LDA (VWN) predicts that ordered Sc0.75In0.25N (Pm-3m) (-1.6% equibiaxial strain in (001)) has a calculated electronic band gap of 0.3 eV.
DFT-PBEsol predicts that a 2D sheet of GeSe (germanium monoselenide) (both in-plane lattice constants changed by -2%) (remark: doubtful: the k-points may have missed a band edge, or a crossing of bands) has a calculated electronic band gap of 0.6 eV.
rSCAN predicts that Al4N2AsSb (P-42m) has a calculated electronic band gap of 0.0 eV.
Experimentally, unstrained V2O5 (Pmmn) has a band gap of 2.34 eV. DFT-PBE gives V2O5 (C2/c) (on the lattice of Nb2O5) a calculated electronic band gap of 2.2 eV.
GFN1-xTB (tight binding) predicts that B4SbP3 (P-43m) (+3% equibiaxial strain in (110)) has a calculated electronic band gap of 1.3 eV.
HSE06@PBE gives TaNbO5 (Pmn2_1) a calculated electronic band gap of 4.1 eV.
DFT-PBEsol predicts that CdZrO3 (cadmium zirconate) (R3c) (-3% uniaxial strain parallel to [1-100]) has a calculated electronic band gap of 2.6 eV.
DFT (LDA) gives Sn8S3Se3Te2 (Pm) a calculated electronic band gap of 0.3 eV.
HSE06@PBE gives ordered ZnS0.75Se0.25 (P3m1) (under +3.6% shear between [0001] and [1-100]) a calculated electronic band gap of 2.5 eV.
PBE0@PBE predicts that ordered WSe1.75Te0.25 (P3m1) (-1.5% equibiaxial strain in (0001)) has a calculated electronic band gap of 1.8 eV.
DFT-PBEsol gives Cr2VAs2I2 (C2/m) (+2.4% uniaxial strain along [001], other dimensions held) a calculated electronic band gap of 0.0 eV.
HSE06@PBE gives a sheet of ZnPbCl6 a calculated electronic band gap of 3.0 eV.
PBE0@PBE predicts that Ge3Si13 (Pm) (-0.75% biaxial strain in the (001) plane) (remark: doubtful: the k-points may have missed a band edge, or a crossing of bands) has a calculated electronic band gap of 1.8 eV.
HSE06@PBE gives ordered Sn0.75Ge0.25O2 (C2/m) (+3% (001) biaxial strain, out-of-plane dimension fixed) a calculated electronic band gap of 1.9 eV.
DFT-HSE06 predicts that MgZn3Se4 (P3m1) (+3% biaxial strain in the (0001) plane) has a calculated electronic band gap of 2.2 eV.
In experiments on FeAs (Pnma) at ambient pressure, the band gap is 0 eV (metallic, no gap). DFT (LDA) gives MnP-type iron arsenide (Pnma) (at 10 gigapascals) a calculated electronic band gap of 0.0 eV.